| compound | symmetry | method | result | observed |
|---|---|---|---|---|
| monoclinic AgTeS2O8 | C2/m | HSE06 hybrid DFT | calculated Eg^dir 2.33 eV; calculated band-gap energy (incl. SOC) 2.01 eV | - |
| trigonal CaLaOsO6 | P312 | HSE06 hybrid DFT | calculated Eg^dir 0.85 eV | - |
| tetragonal RaReO4 | I41/a | HSE06 hybrid DFT | calculated Eg^dir 2.18 eV | - |
| Rb4HgP2S8 | P-1 | HSE06 hybrid DFT | calculated Eg^dir 3.19 eV; calculated band-gap energy (incl. SOC) 3.16 eV; calculated direct band gap with SOC 3.16 eV | - |
| triclinic C20H32Cl9In3P4 | P1 | HSE06 hybrid DFT | calculated Eg^dir 4.37 eV; calculated band-gap energy (incl. SOC) 4.26 eV | - |
| triclinic C14H10N2O2 | P-1 | r2SCAN+rVV10 | calculated Eg^dir 3.28 eV | - |
| triclinic C8H8ClN3S | P-1 | HSE06 hybrid DFT | calculated Eg^dir 3.46 eV; calculated band-gap energy (incl. SOC) 3.36 eV | - |
| orthorhombic AsPO4 | Pnma | HSE06 hybrid DFT | calculated Eg^dir 6.50 eV; calculated band-gap energy (incl. SOC) 6.49 eV | - |
| monoclinic RbGeSbTe3 | P21/m | r2SCAN+rVV10 | calculated Eg^dir 0.99 eV; calculated band-gap energy (incl. SOC) 0.69 eV | - |
| triclinic C6H12N2O2S | P-1 | HSE06 hybrid DFT | calculated Eg^dir 4.96 eV; calculated band-gap energy (incl. SOC) 4.92 eV | - |
| tetragonal Ba3Cu2O4F2 | I4/mmm | HSE06 hybrid DFT | calculated Eg^dir 3.31 eV | - |
| Y2Se3 | C2/m | r2SCAN+rVV10 | calculated Eg^dir 2.02 eV | - |
| NaCmSe2 | R-3m | HSE06 hybrid DFT | calculated Eg^dir 2.62 eV; calculated band-gap energy (incl. SOC) 2.40 eV | - |
| C16H13Br2ClN2O3 | P21 | HSE06 hybrid DFT | calculated Eg^dir 4.40 eV; calculated band-gap energy (incl. SOC) 4.39 eV | - |
| monoclinic BaBiBS4 | C2/m | GW (G0W0@r2SCAN) | calculated Eg^dir 3.36 eV; QP weight at the VBM 0.76; quasiparticle weight at the conduction band minimum 0.79; calculated band-gap energy (incl. SOC) 2.92 eV; calculated direct band gap with SOC 3.09 eV | band gap = 2.34 eV (experimental value quoted from Geng et al.) |
| tetragonal RbHgClF2 | P4/mmm | HSE06 hybrid DFT | calculated Eg^dir 3.71 eV; calculated band-gap energy (incl. SOC) 1.60 eV; calculated direct band gap with SOC 3.67 eV | - |